Computed values

When Bi2UO6 [P-3m1] is calculated with r2SCANh, the magnetic moment is 0.0 μB/atom.
We ran PBEsol+DMFT at 600 K with a fixed double counting, paramagnetic on Y2CrCo3 [R-3m] (double counting: fixed, bands: pbesol, kelvin: 600) and found that its paramagnet's gap by DMFT is 0.0 eV, its mass enhancement by DMFT is 1.56, its electronic heat capacity coefficient γ by DMFT, per formula unit is 18.7 mJ/(mol K²), its paramagnet's largest lasting local moment along one axis by DMFT is 0.99 μB and its largest instantaneous local moment along one axis by DMFT is 2.32 μB.
When Li4MgFe4Co2SiAs5 [Cmm2, orthorhombic] is calculated with r²SCAN, the magnetic moment is 0.0 μB/atom.
We ran r²SCAN on Ga2SiO3 [P-31m, trigonal] and found that its volume is 12 Å³/atom.
When Ta7Si [Im-3m] is calculated with r²SCAN, the volume is 17 Å³/atom.
When the (111) surface plane of AgMn2AlTe4 [I-42m, tetragonal] is calculated with r2SCAN+rVV10, the surface energy is 0.5 J/m2.
We ran r2SCAN+rVV10 on BaIn2Te2Se2 [Cccm, orthorhombic] and found that its shear modulus is 16 GPa and its Young's modulus is 40 GPa.
We ran revTPSS on WFe2CoP2 [Pmn21] and found that its formation energy is -0.5 eV/atom.
When SrBC2 [C2/m] is calculated with the RPA on formation and cohesion (on r2SCAN's orbitals), the cohesive energy by the RPA is 5.63 eV per atom and the formation energy by the RPA is -0.30 eV per atom.
When AgMnFeO4 [P2/c] is calculated with r2SCAN+U, the largest atomic moment is 3.96 μB, the magnetisation is 0.00 T and the lead of parallel spins over the best other order is -24.2 meV per magnetic atom.
We ran r²SCAN on SrRu2S5 [Pmn21] and found that its density is 5.14 g/cm³, its energy above competing phases is 99 meV/atom and its cohesive energy is 4.69 eV/atom.
In experiments on Bi2O3 (P21/c), the cohesive energy is 1735.6 kJ/mol (298 K, standard enthalpy of atomisation). In experiments on Bi2O3 (bismite, P21/c), the density is 9 g/cm³. We ran r²SCAN on bismuth sesquioxide (Bi2O3) [Pmn21, orthorhombic] and found that its density is 7.83 g/cm³, its energy above competing phases is 50 meV/atom and its cohesive energy is 3.82 eV/atom.
We ran GGA-PBEsol on Mg6Ti8N7 [P-3m1, trigonal] and found that its density is 3.82 g/cm³, its energy above competing phases is 49 meV/atom and its states at Fermi level is 0.42 per eV per atom.
We ran r2SCAN+U on La3Ni2IrO9 [C2/c, monoclinic] (remark: the magnetic order is undecided) and found that its largest atomic moment is 1.66 μB, its magnetisation is 0.13 T and its lead of parallel spins over the best other order is -47 meV per magnetic atom.
When Cd2Sc2O5 [C2/m, monoclinic] is calculated with r2SCAN+rVV10, the formation energy is -2.7 eV/atom.
We ran HSE on Ni16OS15 [P-6m2, hexagonal] and found that its theoretical band gap is 2.1 eV.
When the (01-13) surface of MgScZrN3 [P3m1] is calculated with r²SCAN (remark: may be polar), the surface energy is 1.8 J/m2.
When cobalt metaborate (CoB2O4) [C2/c, monoclinic] is calculated with r2SCAN+U, the density is 4.35 g/cm³ and the energy above competing phases is 47 meV/atom.
In the lab, BeAl2O4 (Pnma) shows a bulk modulus of 242 GPa (high-pressure X-ray diffraction). When beryllium aluminium oxide (BeAl2O4) [Pnma, orthorhombic] is calculated with a learned potential, Reuss's bound at 300 K, on a structure that the potential relaxed and DFT didn't, the Reuss bulk modulus at 300 K by a learned potential is 232.4 GPa.
In the lab, YScO3 (phase not stated) shows a band gap of 5.8 eV (film, co-sputtered on Ge). When yttrium orthoscandate (YScO3) [Ibca, orthorhombic] is calculated with HSE, the theoretical band gap is 5.6 eV.
When Cu4O [P63/mmc, hexagonal] is calculated with r²SCAN, the formation energy is -0.1 eV/atom.
We ran PBEsol+DMFT at 600 K, paramagnetic on ZrVO3 [R3c] (double counting: following, bands: pbesol, kelvin: 600) and found that its paramagnet's gap by DMFT is 2.5 eV, its paramagnet's largest lasting local moment along one axis by DMFT is 2.87 μB and its largest instantaneous local moment along one axis by DMFT is 2.97 μB.
When nickelic oxide (Ni2O3) [C2/m, monoclinic] is calculated with r2SCAN+U, the theoretical band gap is 0.4 eV.
When Ni2Mo2Cl11 [P-1, triclinic] is calculated with r2SCAN+U+rVV10, the shear modulus is 7 GPa and the Young's modulus is 17 GPa.
We ran r²SCAN on the (10-17) surface of Mn2Fe2Co [R-3m] and found that its work function is 4.0 eV.
We ran r²SCAN on magnesium zirconium trioxide (MgZrO3) [R-3, rhombohedral] and found that its density is 4.68 g/cm³ and its cohesive energy is 6.55 eV/atom.
We ran r2SCAN+rVV10 on FeIn2Te4 [P-3m1, trigonal] and found that its volume is 33 Å³/atom.
When beryllium silicon nitride (BeSiN2) [Pmc21, orthorhombic] is calculated with an optimally tuned hybrid (PBE-based), the theoretical excess of the least direct gap over the band gap, by the optimally tuned hybrid is 0.61 eV, the tuned share of exact exchange at short range is 29.6 % and the spread of the Wannier function that it's tuned on is 1.22 Å².
We ran r2SCAN+U on Ti3SiO6 [Pca21, orthorhombic] and found that its magnetic moment is 0.0 μB/atom.
When Sr5As2S2 [R-3m, rhombohedral] is calculated with r²SCAN, the formation energy is -1.7 eV/atom.
When CsAgBr2 [Cmcm, orthorhombic] is calculated with r²SCAN, the bulk modulus is 19 GPa.
Experimentally, Mn2V2O7 (alpha, triclinic, P-1) has an ordered moment of 5.19 μB (single crystal, for Mn, 4 K, single-crystal neutron diffraction refinement). We ran r2SCAN+U on Mn2V2O7 [Fdd2] (remark: the magnetic order is undecided) and found that its largest atomic moment is 4.06 μB, its magnetisation is 0.80 T and its lead of parallel spins over the best other order is 0.0 meV per magnetic atom.